First-principles data

CsMgAsO4·6H2O (F-43m) was studied in DFT-r2SCAN, where its mean electronic permittivity equals 2.30.
Within DFT-r2SCAN, tetragonal In$_2$CdGeN$_4$ (I$\bar{4}$2m) is found to have a mean electronic permittivity of 7.73.
Within r2SCAN+rVV10 and r2SCAN, orthorhombic InBa$_2$SbSe$_5$ (Cmc2$_1$) is found to have a mean electronic permittivity of 7.64.
trigonal SnInAsSe (P3m1) was studied in r2SCAN+rVV10 and r2SCAN, where its mean electronic permittivity equals 11.10.
tetragonal AgCuIn2Te4 (No. 82) was studied in r2SCAN+rVV10 and r2SCAN, where its mean electronic permittivity equals 11.03.
Bi4Te3Se3 (R3m) was studied in r2SCAN+rVV10 and r2SCAN, where its mean electronic permittivity equals 19.27.
pyrochlore calcium pyroantimonate was studied in DFT-r2SCAN, where its mean electronic permittivity equals 3.92.
trigonal Nb$_3$TiLaBa$_4$O$_{15}$ (P3m1) was studied in DFT-r2SCAN, where its mean electronic permittivity equals 4.91.
rhombohedral SbSiTe3 (No. 148) was studied in DFT-r2SCAN, where its mean electronic permittivity equals 15.60, its mean static permittivity equals 32.5, its mean polar phonon equals 17 meV and its mean phonon equals 17 meV.
rhombohedral NbIr$_3$Ba$_4$O$_{12}$ (R$\bar{3}$m) was studied in DFT-r2SCAN, where its mean electronic permittivity equals 7.59.
Within r2SCAN+rVV10 and r2SCAN, anti-Ruddlesden-Popper Ba4Sb2O (I4/mmm) is found to have a mean electronic permittivity of 8.00.
Within DFT-r2SCAN, tetragonal ZnGeP$_2$ (zinc germanium phosphide) (P$\bar{4}$m2) is found to have a mean electronic permittivity of 11.07. Measurements on ZnGeP2 (chalcopyrite, I-42d) find an electronic permittivity of 10.07.
α-magnesium sesquicarbide was studied in DFT-r2SCAN, where its mean electronic permittivity equals 5.10, its mean static permittivity equals 10.1, its mean polar phonon equals 75 meV and its mean phonon equals 64 meV.
Within DFT-r2SCAN, monoclinic Zn$_7$Ba$_6$F$_{26}$ (C2/m) is found to have a mean electronic permittivity of 2.46.
Within DFT-r2SCAN, monoclinic NaBe$_2$(BO$_3$)F$_2$ (NBBF) (C2) is found to have a mean electronic permittivity of 2.13.
Within r2SCAN+rVV10 and r2SCAN, rhombohedral ordered Mg$_{0.5}$Hg$_{0.5}$Te (R3m) is found to have a mean electronic permittivity of 8.44.
half-Heusler IrZrAs was studied in DFT-r2SCAN, where its mean electronic permittivity equals 16.66.
Within r2SCAN+rVV10 and r2SCAN, Ba8Sb4H2O (I4/mmm) is found to have a mean electronic permittivity of 8.05.
tetragonal ZnNdSbO (P4/nmm) was studied in DFT-r2SCAN, where its mean electronic permittivity equals 10.35.
tetragonal NiCs$_3$F$_7$ (P4/mbm) was studied in DFT-r2SCAN (remark: The zero-point shift is larger than 1.5 eV, far beyond any that we have tested, so it's doubtful; By 300 K the gap moves by over half of itself, which is too much for a theory of second order), where its mean electronic permittivity equals 2.50, its mean static permittivity equals 7.4, its mean polar phonon equals 22 meV and its mean phonon equals 29 meV.
Within r2SCAN+rVV10 and r2SCAN, monoclinic InZnAgTe$_3$ (Cm) is found to have a mean electronic permittivity of 9.14.
Within DFT-r2SCAN, beta-magnesium molybdate is found to have a mean electronic permittivity of 3.20, a mean static permittivity of 7.0, a mean polar phonon of 71 meV and a mean phonon of 50 meV. When it is measured, the static permittivity is 7 (polycrystal, microwave measurement).
Within r2SCAN+rVV10 and r2SCAN, AsTeSe (C2/m) is found to have a mean electronic permittivity of 20.79.
tetragonal Ag$_2$KAsO$_4$ (I$\bar{4}$2m) was studied in DFT-r2SCAN, where its mean electronic permittivity equals 3.76.